DFT results

DFT-r2SCAN run on GdLiSe2 (space group R-3m) (remark: without LO-TO splitting) finished: highest optical phonon frequency at Γ = 245 1/cm
DFT-HSE06 run on FeO8V3 (space group Cm) finished: ε_inf = 5.70, optical index n = 2.39, birefringence magnitude = 0.279, sub-bandgap reflectance = 0.168, high-frequency polarizability α_∞ = 20.1 Å³ per formula unit
HSE06 + SOC run on BBa3O3P (space group P63/mmc), negative charge carriers (e⁻) finished: thermopower at 300 K for a doping level of 1e+18 cm⁻³ = -560 uV/K, thermopower at 300 K for a doping level of 1e+19 cm⁻³ = -363 uV/K, thermopower at 300 K for a doping level of 1e+20 cm⁻³ = -176 uV/K, thermopower at 300 K for a doping level of 1e+21 cm⁻³ = -62 uV/K
DFT-r2SCAN run on BaGa6Zn (space group P4/mmm) finished: transition temperature T_c calculated with μ* set to 0.10 = 1.1 K, transition temperature T_c calculated with μ* set to 0.16 = 0.28 K
r²SCAN + SOC run on Y2TiSnO7 (space group Imma), electrons finished: thermopower at 600 K for a doping level of 1e+18 cm⁻³ = -702 uV/K, thermopower at 600 K for a doping level of 1e+19 cm⁻³ = -505 uV/K, thermopower at 600 K for a doping level of 1e+20 cm⁻³ = -311 uV/K, thermopower at 600 K for a doping level of 1e+21 cm⁻³ = -148 uV/K
DFT-r2SCAN run on O16Sn7Ti (space group Immm), absolute temperature 600 K finished: frequency at 50% cumulative lattice thermal conductivity = 85 1/cm, frequency at 90% cumulative lattice thermal conductivity = 197 1/cm
DFT-r2SCAN run on MgO6Ta2 (space group Pbcn) finished: shortest Ta–O distance = 1.81 angstrom, shortest Mg–O distance = 2.07 angstrom
DFT-r2SCAN run on AsCuOSe (space group P21) finished: Cu-projected mean phonon frequency = 109 1/cm, As-projected mean phonon frequency = 199 1/cm, O-projected mean phonon frequency = 414 1/cm, Se-projected mean phonon frequency = 142 1/cm
r²SCAN+rVV10 run on CdInPSe (space group R3m), absolute temperature 300 K finished: a-axis phonon thermal conductivity κ_ph = 10 W/m-K, lattice thermal conductivity along the b axis = 10 W/m-K, lattice thermal conductivity along the c axis = 8.7 W/m-K
r²SCAN+rVV10 run on HfS6Zr2 (space group C2/m) finished: rms displacement u_rms of S along [100] at T = 298 K = 0.094 angstrom, S rms displacement from equilibrium along b, ⟨u_b²⟩^(1/2), at 298 K = 0.083 angstrom, rms displacement of S along c at 298 K = 0.091 angstrom
DFT-r2SCAN run on spinel Co2FeS4, absolute temperature 600 K finished: heat-carrier mean free path (median) = 33 nm, median v_g of heat-carrying phonons = 3.1 km/s, median τ of heat-carrying phonons = 9.3 ps
DFT-r2SCAN run on Y6MnSi2S14 (space group P3), at 300 K finished: heat-carrier mean free path (median) = 45 nm, median v_g of heat-carrying phonons = 3.1 km/s, median τ of heat-carrying phonons = 9.8 ps
DFT-r2SCAN run on CsCl-type LaIn (space group Pm-3m) finished: transition temperature T_c calculated with μ* set to 0.10 = 0.00 K, transition temperature T_c calculated with μ* set to 0.16 = 0.00 K
DFT-r2SCAN run on calcite CCaO3 finished: phonon frequency ω of the mode with the highest Raman intensity = 285 1/cm, area percentage of the strongest Raman peak = 43, Raman scattering efficiency of the most intense mode = 43 ×10⁻⁹ per cm per sr, Raman scattering efficiency dS/dΩ summed over all modes = 100 ×10⁻⁹ per cm per sr, average high-frequency dielectric constant ε_∞ = 2.63 [measured: electronic permittivity 2.63 (in the basal plane, infrared reflectance)]
r²SCAN + SOC run on Ba3O14P2TeZn3 (space group P321), negative charge carriers (e⁻) finished: thermopower at 300 K for a doping level of 1e+18 cm⁻³ = -410 uV/K, thermopower at 300 K for a doping level of 1e+19 cm⁻³ = -219 uV/K, thermopower at 300 K for a doping level of 1e+20 cm⁻³ = -72 uV/K
r²SCAN + SOC run on CN2Pb (space group Pnma), negative charge carriers (e⁻) finished: (S²σ/τ)_max at T = 300 K = 7.1 ×10¹⁰ W/(m K² s), (S²σ/τ)_max at T = 600 K = 17 ×10¹⁰ W/(m K² s), (S²σ/τ)_max at T = 900 K = 27 ×10¹⁰ W/(m K² s)
r²SCAN+rVV10 run on BaYCuSe3 (space group Cmcm), at 600 K finished: phonon frequency below which 50% of the heat is carried for a grain size of 100 nm = 50 1/cm, phonon frequency below which 90% of the heat is carried for a grain size of 100 nm = 130 1/cm
DFT-r2SCAN run on La2P4O13 (space group C2/c) finished: rms displacement u_rms of O along [100] at T = 298 K = 0.110 angstrom, O rms displacement from equilibrium along b, ⟨u_b²⟩^(1/2), at 298 K = 0.109 angstrom, rms displacement of O along c at 298 K = 0.108 angstrom
r²SCAN+U run on SrMnF6 (space group Fm-3m) (remark: has imaginary modes) finished: min. phonon freq. (imag. as negative) = -34 1/cm, high-frequency edge of the phonon DOS = 706 1/cm, highest LO phonon frequency at Γ = 701 1/cm
r²SCAN + SOC run on calciotantite (CaO11Ta4), p-type conduction finished: thermopower at 600 K for a doping level of 1e+18 cm⁻³ = 725 uV/K, thermopower at 600 K for a doping level of 1e+19 cm⁻³ = 527 uV/K, thermopower at 600 K for a doping level of 1e+20 cm⁻³ = 335 uV/K, thermopower at 600 K for a doping level of 1e+21 cm⁻³ = 172 uV/K
r²SCAN + SOC run on Ag3PS4 (space group P-43n), p-type conduction (remark: The undoped crystal's own electrons and holes change the coefficient by 10 μV/K or more up to 10¹⁸ per cm³ at 900 K, and the second set's often at heavier doping and lower temperature too. Those values hang on the gap, and on giving electrons and holes the same relaxation time. r2SCAN usually makes a gap too narrow. HSE06 gives these bands a gap of 1.86 eV) finished: thermopower at 900 K for a doping level of 1e+18 cm⁻³ = 743 uV/K, thermopower at 900 K for a doping level of 1e+19 cm⁻³ = 560 uV/K, thermopower at 900 K for a doping level of 1e+20 cm⁻³ = 362 uV/K, thermopower at 900 K for a doping level of 1e+21 cm⁻³ = 169 uV/K
DFT-r2SCAN run on BFMg2O3 (space group Pnma) finished: mean on-site force constant Φ_ii of Mg = 177 N/m, mean on-site force constant Φ_ii of B = 646 N/m, mean on-site force constant Φ_ii of O = 347 N/m, mean on-site force constant Φ_ii of F = 117 N/m
r²SCAN + SOC run on PtO (space group P42/mmc), electrons (remark: The undoped crystal's own electrons and holes change the coefficient by 10 μV/K or more up to 10²⁰ per cm³ at 300 K, up to 10²¹ at 600 K and up to 10²¹ at 900 K, and the second set's often at heavier doping and lower temperature too. Those values, of which some even have their sign reversed, hang on the overlap, and on giving electrons and holes the same relaxation time. r2SCAN can close a real gap) finished: (S²σ/τ)_max at T = 300 K = 6.4 ×10¹⁰ W/(m K² s), (S²σ/τ)_max at T = 600 K = 21 ×10¹⁰ W/(m K² s), (S²σ/τ)_max at T = 900 K = 21 ×10¹⁰ W/(m K² s)
r²SCAN and r²SCAN+rVV10 run on GaInSe3TeZn (space group P1) (remark: signs depend on the cell's orientation) finished: Pockels coefficient r12 = -0.42 pm/V, Pockels coefficient r33 = 0.42 pm/V, Pockels coefficient r32 = 0.40 pm/V, Pockels coefficient r13 = 0.39 pm/V, Pockels coefficient r31 = -0.29 pm/V, Pockels coefficient r53 = -0.22 pm/V
DFT-r2SCAN run on NaBa4B3N6 (space group Im-3m), at 300 K finished: phonon thermal conductivity (κ_ph) = 2.1 W/m-K, phonon thermal conductivity of the isotopically pure crystal = 2.2 W/m-K, polycrystalline lattice thermal conductivity (100 nm grain size) = 1.8 W/m-K, lattice component of thermal diffusivity = 1.2 mm²/s, C_V = 1.78 MJ/(m³ K), mode-heat-capacity-weighted average anharmonic linewidth as a percentage of frequency = 4.6
r²SCAN+rVV10 run on BrOYb (space group P4/nmm) finished: mean on-site force constant Φ_ii of Yb = 206 N/m, mean on-site force constant Φ_ii of O = 204 N/m, mean on-site force constant Φ_ii of Br = 52 N/m
DFT-r2SCAN run on PtRuSn2Ta2 (space group I-42d), absolute temperature 600 K finished: a-axis lattice thermal conductivity of a single 100 nm grain = 4.0 W/m-K, b-axis κ_ph within one 100 nm crystallite = 4.0 W/m-K, lattice thermal conductivity along the c axis within a single 100 nm grain = 3.7 W/m-K
DFT-r2SCAN run on BaMg2S3 (space group Immm) finished: high-frequency edge of the phonon DOS = 418 1/cm, highest LO phonon frequency at Γ = 418 1/cm, mean phonon frequency = 200 1/cm, Debye temperature from the first moment of the phonon density of states = 384 K, width of the largest phonon bandgap = 0 1/cm, zero-point energy (ZPE) = 37.2 meV atom⁻¹
r²SCAN+U run on F6NiRb2 (space group Fm-3m), absolute temperature 300 K finished: 3rd-order/2nd-order force ratio in percent for thermal displacements with classical statistics = 19, Γ_4ph as a percentage of Γ_total for heat-carrying phonons = 29, percentage of κ_lat carried by phonon coherences = 11
r²SCAN+rVV10 run on BaLaCuS3 (space group Pnma), at 600 K finished: a-axis phonon thermal conductivity κ_ph = 0.87 W/m-K, lattice thermal conductivity along the b axis = 1.3 W/m-K, lattice thermal conductivity along the c axis = 0.72 W/m-K
DFT-r2SCAN run on CaTiN2 (space group Pmmn) finished: average longitudinal optical (LO) phonon energy = 66 meV
HSE06 + SOC run on NbSbSi (space group P4/nmm), p-type conduction finished: thermopower at 600 K for a doping level of 1e+18 cm⁻³ = -12 uV/K, thermopower at 600 K for a doping level of 1e+19 cm⁻³ = -12 uV/K, thermopower at 600 K for a doping level of 1e+20 cm⁻³ = -11 uV/K, thermopower at 600 K for a doping level of 1e+21 cm⁻³ = 1 uV/K